TaGe2 (P6222), (0001) surface, 9.1 Å film
functional: optB88-vdW
work function Φ: 4.52 eV

hexagonal AlSrSi (#187), In_{Al} center, substituted fraction x = 1/8
functional: SevenNet-l3i5 (machine-learned potential)
substitution energy E_sub: 0.40 eV

Ti2CTe2 (I4/mmm), sheet, 2 layers
functional: r2SCAN+rVV10
mean distance to the closest neighbouring atom: 2.377 Å
geometric thickness (center to center of the outermost atoms): 10.49 Å
mean interlayer spacing ⟨d⟩: 6.592 Å

tetrataenite (FeNi), (110) face, 7.0-Å-thick slab
functional: LDA
DOS within ~0.2 eV of EF: 1.152 states/eV per atom
degree of spin polarisation around EF: -59.32 %
largest on-site spin moment: 2.957 Bohr magnetons

cubic GaMn3 (#225), (110) face, 4.0-Å-thick slab
functional: PBEsol
remark: not the ground state; doubtful
work function Φ: 4.84 eV

rhombohedral Sb2S3 (#166), two-dimensional structure, 2 monolayers
functional: HSE06@PBE
IP: 5.78 eV

orthorhombic GaMg2AgSe2S2 (#31)
functional: mBJ
remark: doubtful
mh* (harmonic average over directions): 1.195 mₑ

anatase-type SnO2, neutral Li_{i} center, 30-atom host supercell, O-rich regime
functional: PBE
remark: doubtful
energy of formation: -2.06 eV

Li2MgMn3O8 (R-3m), V substituting for Mn, 1 in 6
functional: HSE06
remark: doubtful
theoretical widest band gap in the vicinity of the Fermi level: 2.094 eV

tetragonal ordered HgSe0.8Te0.2 (#119)
functional: Stillinger-Weber (force field)
C44: 21.39 GPa
νH: 0.342
vL (polycrystal): 2.955 km/s
transverse acoustic velocity vT in polycrystalline form: 1.447 km/s
θD^el: 157.1 K

tetragonal ordered BeTe0.5Se0.5 (#115)
functional: PBEsol
mass per unit volume: 4.806 g/cm³
mean distance to the closest neighbouring atom: 2.296 Å
average distance d_avg from Te to the 4 nearest atoms: 2.394 Å
average distance d_avg from Se to the 4 nearest atoms: 2.264 Å

tetragonal Ru2NbTi (#123), (110) face, 4.3-Å-thick slab
functional: PBE
DOS within ~0.2 eV of EF: 0.816 states/eV per atom

cubic AlCo3 (#221), (111) face, 6.1-Å-thick slab
functional: PBEsol
net magnetization: 1.09 Bohr magnetons per atom

GaAl3O6 (R3)
functional: PBEsol
volume: 8.8 Å^3/atom

diamond-cubic Ge (Fd-3m)
functional: PET-OMat-S (machine-learned potential)
Voigt–Reuss–Hill shear modulus: 41.93 GPa
polycrystalline Young's modulus (Hill): 100.5 GPa
C11: 95.95 GPa
C12: 35.33 GPa
C44: 52.11 GPa
νH: 0.198
expt.: shear modulus 54.5 GPa (isotropic aggregate from single-crystal elastic data), Young's modulus 131.6 GPa (isotropic aggregate from single-crystal elastic constants), C11 128.9 GPa (single crystal, 300 K), C12 48.2 GPa (single crystal, 298 K, adiabatic), C44 66.799 GPa (diamond, single crystal, 298 K), Poisson's ratio 0.27 (diamond, 300 K)

rhombohedral SnPbSeTe (#160), (11-20) face, 6.7-Å-thick slab
functional: PBE
mean distance to the closest neighbouring atom: 2.810 Å
vertical distance between the film's topmost and bottommost nuclei: 4.521 Å
closest atom–atom distance: 2.668 Å